Simulation summary

When HgZn2Se3 (space group Cc) is calculated with DFT-LDA, the hole conductivity effective mass (directional harmonic mean) is 0.115 m_0.
When HfZr$_3$N$_4$Se$_2$ (space group No. 8) is calculated with DFT (PBEsol), the v$_L$ (polycrystal) is 6.076 km s⁻¹, the polycrystalline transverse sound velocity is 3.357 km s⁻¹ and the θ$_D$ from the mean sound velocity is 452.5 K.
When Ag$_2$VPO$_6$ (space group No. 12) is calculated with r2SCAN meta-GGA, the average volume per atom is 12 Å3/atom. Measurements on it find a volume of 12.33 Å³/atom (diffraction).
We ran HSE06 hybrid DFT on Nb2Mo3 (space group R-3m) (at 4 GPa) and found that its average volume per atom is 16 Å3/atom.
When AlMoPt6 (space group P4/mmm) is calculated with LDA (VWN)+SOC, the theoretical band gap is 0.0 eV.
We ran HSE06 hybrid DFT on Al$_6$NP$_4$As (space group No. 156) and found that its E$_f$ is -0.6 eV per atom.
We ran DFT (PBEsol) on Na$_2$Bi$_2$O$_2$SSe (space group No. 99) (-0.75% uniaxial strain along [001]) and found that its average volume per atom is 19 Å3/atom.
We ran HSE06 hybrid DFT on Ga$_2$ZnSnN$_4$ (space group No. 6) and found that its theoretical minimum direct band gap is 1.514 eV.
We ran Stillinger-Weber (force field) on CdZn$_4$Se$_4$Te (space group No. 44) (at 1.5 GPa) and found that its average volume per atom is 24 Å3/atom.
When NaAl$_2$BiO$_6$ (space group No. 146) (on the lattice of NaTi2BiO6) is calculated with HISS, the theoretical minimum direct band gap is 2.494 eV.
We ran MACE-MPA-0 (machine-learned potential) on CsMg2Cd2P3 (space group R-3m) and found that its elastic modulus C$_{44}$ is 18.13 GPa, its VRH Poisson's ratio is 0.268, its v$_L$ (polycrystal) is 4.000 km s⁻¹, its polycrystalline transverse sound velocity is 2.252 km s⁻¹ and its θ$_D$ from the mean sound velocity is 252.1 K.
When BiS$_2$ (space group No. 12) is calculated with HSE06+D3(BJ), the theoretical band gap is 1.6 eV. In the lab, it shows an optical gap of 1.1 eV (at an unstated temperature, by UV-Vis-NIR spectroscopy).
When Cs$_2$AgAuCd$_2$Se$_4$ (space group No. 12) is calculated with SevenNet-0 (machine-learned potential), the E$_f$ is -0.7 eV per atom.
We ran r2SCAN meta-GGA on VCoGe (space group No. 194) (-2.4% biaxial strain in the (0001) plane, other dimensions held) (remark: without LO-TO splitting) and found that its ω$_{max}$(Γ) is 338 1/cm.
We ran r2SCAN meta-GGA on Sn3CSi2 (space group Imm2) and found that its DOS within ~0.2 eV of E$_F$ is 0.246 states/eV per atom.
When AlAsO$_4$ (space group No. 4) (on the lattice of AlPO4) is calculated with SCAN, the theoretical minimum direct band gap is 5.025 eV.